{"formula": "SrGeO3", "sg": "Pm-3m", "xc": "r2SCAN+rVV10", "G_iso [GPa]": 140, "isotropic Young's modulus [GPa]": 340, "aggregate Poisson's ratio": 0.214, "elastic stiffness coefficient c11 [GPa]": 343, "elastic stiffness coefficient c12 [GPa]": 126, "elastic stiffness coefficient c13 [GPa]": 126}
{"formula": "holmium vanadate", "sg": "I4₁/amd", "measured": "C11 = 246.4 GPa", "xc": "BLYP", "G_iso [GPa]": 50.3, "isotropic Young's modulus [GPa]": 133, "aggregate Poisson's ratio": 0.322, "elastic stiffness coefficient c11 [GPa]": 223, "elastic stiffness coefficient c12 [GPa]": 42.2, "elastic stiffness coefficient c13 [GPa]": 80.2}
{"formula": "GdAlO3 perovskite", "sg": "Pnma", "measured": "shear modulus = 120 GPa (perovskite, isotropic aggregate value)", "xc": "r2SCAN0", "G_iso [GPa]": 132, "isotropic Young's modulus [GPa]": 328, "aggregate Poisson's ratio": 0.245, "elastic stiffness coefficient c11 [GPa]": 322, "elastic stiffness coefficient c12 [GPa]": 129, "elastic stiffness coefficient c13 [GPa]": 126}
{"formula": "lutecium", "sg": "P6₃/mmc", "measured": "shear modulus = 27.1 GPa, Young's modulus = 68.4 GPa (hcp, 300 K), Poisson's ratio = 0.261 (hcp, 300 K), C11 = 86.23 GPa (single crystal, ultrasonic), C12 = 32 GPa (single crystal, ultrasonic), C13 = 28 GPa (hcp, single crystal, 300 K)", "xc": "r2SCAN+D4", "G_iso [GPa]": 36.8, "isotropic Young's modulus [GPa]": 88.2, "aggregate Poisson's ratio": 0.199, "elastic stiffness coefficient c11 [GPa]": 100, "elastic stiffness coefficient c12 [GPa]": 33.9, "elastic stiffness coefficient c13 [GPa]": 17.1}
{"formula": "α-tristrontium phosphate", "sg": "R3̄m", "xc": "optB88-vdW", "G_iso [GPa]": 48.6, "isotropic Young's modulus [GPa]": 125, "aggregate Poisson's ratio": 0.282, "elastic stiffness coefficient c11 [GPa]": 156, "elastic stiffness coefficient c12 [GPa]": 63.8, "elastic stiffness coefficient c13 [GPa]": 55.2}
{"formula": "tetragonal calcium wolframate", "measured": "shear modulus = 37 GPa, Young's modulus = 96 GPa, Poisson's ratio = 0.31 (tetragonal, 293 K, Hill average of single-crystal elastic constants), C11 = 146 GPa (tetragonal, single crystal, 298 K), C12 = 61 GPa (scheelite, single crystal, 298 K), C13 = 50.4 GPa (single crystal, 293 K)", "xc": "HSE06+D3", "G_iso [GPa]": 38.0, "isotropic Young's modulus [GPa]": 99.5, "aggregate Poisson's ratio": 0.308, "elastic stiffness coefficient c11 [GPa]": 159, "elastic stiffness coefficient c12 [GPa]": 71.2, "elastic stiffness coefficient c13 [GPa]": 46.8}
{"formula": "Ta₄AlC₃ MAX phase", "measured": "shear modulus = 132 GPa, Young's modulus = 324 GPa, Poisson's ratio = 0.23 (β)", "xc": "optB86b-vdW", "G_iso [GPa]": 152, "isotropic Young's modulus [GPa]": 377, "aggregate Poisson's ratio": 0.244, "elastic stiffness coefficient c11 [GPa]": 464, "elastic stiffness coefficient c12 [GPa]": 137, "elastic stiffness coefficient c13 [GPa]": 146}
{"formula": "alpha-elemental bismuth", "measured": "shear modulus = 12 GPa (static), Young's modulus = 32 GPa (in tension), Poisson's ratio = 0.33 (293 K, isotropic solid), C11 = 63.4 GPa (α-As type), C12 = 24.42 GPa (295 K, quoted from Pace et al.), C13 = 24.9 GPa (α-As type)", "xc": "PBE0", "G_iso [GPa]": 16.3, "isotropic Young's modulus [GPa]": 41.5, "aggregate Poisson's ratio": 0.276, "elastic stiffness coefficient c11 [GPa]": 76.3, "elastic stiffness coefficient c12 [GPa]": 25.5, "elastic stiffness coefficient c13 [GPa]": 21.0}
{"formula": "Cs-Ti-Bi compound CsTi₃Bi₅", "sg": "P6/mmm", "xc": "SCAN", "G_iso [GPa]": 15.8, "isotropic Young's modulus [GPa]": 39.4, "aggregate Poisson's ratio": 0.249, "elastic stiffness coefficient c11 [GPa]": 87.3, "elastic stiffness coefficient c12 [GPa]": 35.1, "elastic stiffness coefficient c13 [GPa]": 12.2}
{"formula": "inverse spinel diiron nickel tetraoxide", "sg": "Imma", "measured": "NiFe2O4 (Fd-3m): Young's modulus = 180 GPa, Poisson's ratio = 0.327 (polycrystal, 298 K); NiFe2O4 (trevorite, Fd-3m): shear modulus = 71.3 GPa (ultrasonic)", "xc": "revPBE", "G_iso [GPa]": 60.2, "isotropic Young's modulus [GPa]": 161, "aggregate Poisson's ratio": 0.336}
{"formula": "LaRu₄P₁₂ (lanthanum ruthenium phosphide)", "sg": "Im3̄", "xc": "PBE+D3", "G_iso [GPa]": 105, "isotropic Young's modulus [GPa]": 263, "aggregate Poisson's ratio": 0.253, "elastic stiffness coefficient c11 [GPa]": 313, "elastic stiffness coefficient c12 [GPa]": 109, "elastic stiffness coefficient c13 [GPa]": 109}
{"formula": "strontium", "sg": "Fm3̄m", "measured": "shear modulus = 6.03 GPa, Young's modulus = 16 GPa (fcc), Poisson's ratio = 0.28 (fcc, polycrystal), C11 = 14.7 GPa (single crystal, 298 K), C12 = 12.04 GPa (from measured phonon spectra)", "xc": "optB86b-vdW", "G_iso [GPa]": 7.20, "isotropic Young's modulus [GPa]": 18.1, "aggregate Poisson's ratio": 0.260, "elastic stiffness coefficient c11 [GPa]": 15.3, "elastic stiffness coefficient c12 [GPa]": 11.2, "elastic stiffness coefficient c13 [GPa]": 11.2}
{"formula": "magnesium ferrite", "sg": "Imma", "measured": "MgFe2O4 (alloy, Fd-3m): shear modulus = 80.1 GPa (ultrasonics at 300 MPa)", "xc": "PBE+U", "G_iso [GPa]": 74.7, "isotropic Young's modulus [GPa]": 194, "aggregate Poisson's ratio": 0.301}
{"formula": "zirconium dodecaboride", "sg": "Fm3̄m", "measured": "C11 = 443 GPa (low-temperature measurement), C12 = 129 GPa (low-temperature measurement)", "xc": "r2SCAN0", "G_iso [GPa]": 215, "isotropic Young's modulus [GPa]": 500, "aggregate Poisson's ratio": 0.165, "elastic stiffness coefficient c11 [GPa]": 443, "elastic stiffness coefficient c12 [GPa]": 152, "elastic stiffness coefficient c13 [GPa]": 152}
{"formula": "half-Heusler ZrCoSb", "sg": "F4̄3m", "measured": "Young's modulus = 207 GPa (half-Heusler, polycrystal, spark plasma sintered, PEM)", "xc": "r2SCAN", "G_iso [GPa]": 86.1, "isotropic Young's modulus [GPa]": 216, "aggregate Poisson's ratio": 0.254, "elastic stiffness coefficient c11 [GPa]": 293, "elastic stiffness coefficient c12 [GPa]": 72.6, "elastic stiffness coefficient c13 [GPa]": 72.6}
{"formula": "rock-salt calcium monoselenide", "xc": "OFR2", "G_iso [GPa]": 36.9, "isotropic Young's modulus [GPa]": 90.3, "aggregate Poisson's ratio": 0.224, "elastic stiffness coefficient c11 [GPa]": 124, "elastic stiffness coefficient c12 [GPa]": 19.7, "elastic stiffness coefficient c13 [GPa]": 19.7}
{"formula": "cubic aluminum monophosphide", "xc": "r2SCAN", "G_iso [GPa]": 51.8, "aggregate Poisson's ratio": 0.259, "elastic stiffness coefficient c12 [GPa]": 66.8, "elastic stiffness coefficient c13 [GPa]": 66.8, "elastic stiffness coefficient c44 [GPa]": 66.9, "elastic stiffness coefficient c66 [GPa]": 66.9}
{"formula": "NaCl-type lithium bromide", "measured": "shear modulus = 15.06 GPa (rock salt, 295 K, Hill average of single-crystal elastic constants, ultrasonic pulse), Young's modulus = 37.67 GPa (NaCl structure, polycrystal, 298 K, Voigt-Reuss-Hill average of single-crystal constants, from single-crystal elastic constants), Poisson's ratio = 0.253 (rock salt, 295 K, Hill average of single-crystal elastic constants, ultrasonic pulse), C11 = 39.4 GPa (300 K), C12 = 18.7 GPa (300 K)", "xc": "r2SCAN", "G_iso [GPa]": 18.5, "isotropic Young's modulus [GPa]": 45.5, "aggregate Poisson's ratio": 0.228, "elastic stiffness coefficient c11 [GPa]": 48.0, "elastic stiffness coefficient c12 [GPa]": 17.8, "elastic stiffness coefficient c13 [GPa]": 17.8}
{"formula": "rock-salt lithium fluoride", "measured": "shear modulus = 45.8 GPa (300 K, sqrt(C44(C11-C12)/2) from single-crystal constants), Young's modulus = 110 GPa, Poisson's ratio = 0.216 (rock salt, 295 K, adiabatic, Hill average from single-crystal constants, ultrasonic pulse), C11 = 111 GPa (rock-salt, single crystal, 293 K), C12 = 47.6 GPa (295 K)", "xc": "PBE+D3", "G_iso [GPa]": 54.6, "isotropic Young's modulus [GPa]": 132, "aggregate Poisson's ratio": 0.206, "elastic stiffness coefficient c11 [GPa]": 132, "elastic stiffness coefficient c12 [GPa]": 46.0, "elastic stiffness coefficient c13 [GPa]": 46.0}
{"formula": "δ3-molybdenum mononitride", "measured": "shear modulus = 190 GPa (ultrasonic sound velocities)", "xc": "revPBE", "G_iso [GPa]": 203, "isotropic Young's modulus [GPa]": 503, "aggregate Poisson's ratio": 0.238, "elastic stiffness coefficient c11 [GPa]": 516, "elastic stiffness coefficient c12 [GPa]": 176, "elastic stiffness coefficient c13 [GPa]": 207}
{"formula": "rock-salt BaS", "sg": "Fm-3m", "xc": "PBE0", "G_iso [GPa]": 26.0, "isotropic Young's modulus [GPa]": 65.3, "aggregate Poisson's ratio": 0.255, "elastic stiffness coefficient c11 [GPa]": 96.4, "elastic stiffness coefficient c12 [GPa]": 18.4, "elastic stiffness coefficient c13 [GPa]": 18.4}
{"formula": "NaCl-type terbium(III) nitride", "xc": "vdW-DF3-opt2", "G_iso [GPa]": 128, "isotropic Young's modulus [GPa]": 307, "aggregate Poisson's ratio": 0.200, "elastic stiffness coefficient c11 [GPa]": 360, "elastic stiffness coefficient c12 [GPa]": 75.2, "elastic stiffness coefficient c13 [GPa]": 75.2}
{"formula": "magnesite (MgCO3)", "sg": "R-3c", "measured": "shear modulus = 68 GPa (magnesite, single crystal, 298 K, isotropic average), Young's modulus = 169.7 GPa (magnesite), Poisson's ratio = 0.25, C11 = 259 GPa (ultrasonic), C12 = 75.6 GPa (ultrasonic), C13 = 58.8 GPa (magnesite, 298 K)", "xc": "r2SCANh", "G_iso [GPa]": 73.3, "isotropic Young's modulus [GPa]": 182, "aggregate Poisson's ratio": 0.245, "elastic stiffness coefficient c11 [GPa]": 274, "elastic stiffness coefficient c12 [GPa]": 77.6, "elastic stiffness coefficient c13 [GPa]": 61.6}
{"formula": "rhombohedral Sb", "sg": "R-3m", "measured": "shear modulus = 20.7 GPa (A7), Young's modulus = 77.9 GPa (298 K), Poisson's ratio = 0.25 (α-As type), C11 = 101 GPa (α-As type), C12 = 34.5 GPa (single crystal, 295 K), C13 = 26.13 GPa (single crystal, 298 K)", "xc": "revPBE", "G_iso [GPa]": 19.8, "isotropic Young's modulus [GPa]": 48.2, "aggregate Poisson's ratio": 0.216, "elastic stiffness coefficient c11 [GPa]": 81.7, "elastic stiffness coefficient c12 [GPa]": 21.9, "elastic stiffness coefficient c13 [GPa]": 16.4}
{"formula": "dicalcium cuprate", "sg": "Immm", "xc": "optB88-vdW", "G_iso [GPa]": 66.0, "isotropic Young's modulus [GPa]": 167, "aggregate Poisson's ratio": 0.266, "elastic stiffness coefficient c11 [GPa]": 184, "elastic stiffness coefficient c12 [GPa]": 35.5, "elastic stiffness coefficient c13 [GPa]": 47.2}
{"formula": "α-Al2O3", "sg": "R-3c", "measured": "shear modulus = 163.1 GPa, Young's modulus = 370 GPa (sapphire, single crystal), Poisson's ratio = 0.24 (corundum), C11 = 497.2 GPa (trigonal (rhombohedral), single crystal), C12 = 162.6 GPa (sapphire, single crystal), C13 = 111 GPa (trigonal (-3m), single crystal)", "xc": "PBE+D3", "G_iso [GPa]": 153, "isotropic Young's modulus [GPa]": 378, "aggregate Poisson's ratio": 0.236, "elastic stiffness coefficient c11 [GPa]": 464, "elastic stiffness coefficient c12 [GPa]": 153, "elastic stiffness coefficient c13 [GPa]": 113}
{"formula": "fluorite europous fluoride", "measured": "shear modulus = 30.81 GPa (fluorite, 300 K, Hill average, ultrasonic pulse), Poisson's ratio = 0.294 (fluorite, 300 K, Hill average, ultrasonic pulse), C11 = 107.4 GPa (fluorite, single crystal, 300 K, ultrasonic), C12 = 50.1 GPa (fluorite, single crystal, 77 K, ultrasonic)", "xc": "vdW-DF3-opt2", "G_iso [GPa]": 30.7, "isotropic Young's modulus [GPa]": 80.9, "aggregate Poisson's ratio": 0.319, "elastic stiffness coefficient c11 [GPa]": 117, "elastic stiffness coefficient c12 [GPa]": 52.8, "elastic stiffness coefficient c13 [GPa]": 52.8}
{"formula": "chalcopyrite cadmium silicon diphosphide", "xc": "LDA", "G_iso [GPa]": 42.8, "isotropic Young's modulus [GPa]": 110, "aggregate Poisson's ratio": 0.291, "elastic stiffness coefficient c11 [GPa]": 131, "elastic stiffness coefficient c12 [GPa]": 66.1, "elastic stiffness coefficient c13 [GPa]": 70.8}
{"formula": "orthorhombic osmium diboride", "measured": "Young's modulus = 410 GPa", "xc": "rev-vdW-DF2", "G_iso [GPa]": 167, "isotropic Young's modulus [GPa]": 426, "aggregate Poisson's ratio": 0.275, "elastic stiffness coefficient c11 [GPa]": 546, "elastic stiffness coefficient c12 [GPa]": 178, "elastic stiffness coefficient c13 [GPa]": 126}
{"formula": "Ni31Si12", "sg": "P321", "measured": "Ni31Si12 (P321): Young's modulus = 177 GPa (average in polycrystalline thin film)", "xc": "LDA", "G_iso [GPa]": 77.9, "isotropic Young's modulus [GPa]": 211, "aggregate Poisson's ratio": 0.356, "elastic stiffness coefficient c11 [GPa]": 364, "elastic stiffness coefficient c12 [GPa]": 200, "elastic stiffness coefficient c13 [GPa]": 177}
{"formula": "brownmillerite dicalcium ferrite", "xc": "AM05", "G_iso [GPa]": 50.2, "isotropic Young's modulus [GPa]": 133, "aggregate Poisson's ratio": 0.323, "elastic stiffness coefficient c11 [GPa]": 184, "elastic stiffness coefficient c12 [GPa]": 91.9, "elastic stiffness coefficient c13 [GPa]": 87.7}
{"formula": "cubic barium zirconium oxide", "sg": "Pm3̄m", "measured": "shear modulus = 103 GPa, Young's modulus = 240.5 GPa (polycrystal, 96% dense, 298 K), Poisson's ratio = 0.31", "xc": "SCAN", "G_iso [GPa]": 101, "isotropic Young's modulus [GPa]": 251, "aggregate Poisson's ratio": 0.241, "elastic stiffness coefficient c11 [GPa]": 315, "elastic stiffness coefficient c12 [GPa]": 84.0, "elastic stiffness coefficient c13 [GPa]": 84.0}